First-principles data

[r²SCAN] RbKLi2Se2 [P4mm]: atomic volume = 26 Å3/atom
[PBEsol] Mg3Te2S [Cc], at p = 0.5 GPa: atomic volume = 29 Å3/atom
[rVV10] GaSeF [R3m], at 6 GPa: atomic volume = 19 Å3/atom
[SevenNet-0 (machine-learned potential)] CoNiP [P4/nmm]: atomic volume = 11 Å3/atom
[PET-OMAD-S (machine-learned potential)] rhombohedral aluminum carbide, under uniaxial strain of +1.2% in the [11-20] direction: atomic volume = 12 Å3/atom; vs experimental value: unstrained Al4C3 (R-3m): volume = 11.42 Å³/atom (diffraction)
[WC] NaS2F2 [C2/m]: atomic volume = 16 Å3/atom
[HSE06] fluorite-type PtSn2: atomic volume = 23 Å3/atom; vs experimental value: volume = 22.25 Å³/atom (diffraction)
[LDA] AgHg2GaS4 [I-42m], (001)-plane biaxial strain: -1%: atomic volume = 22 Å3/atom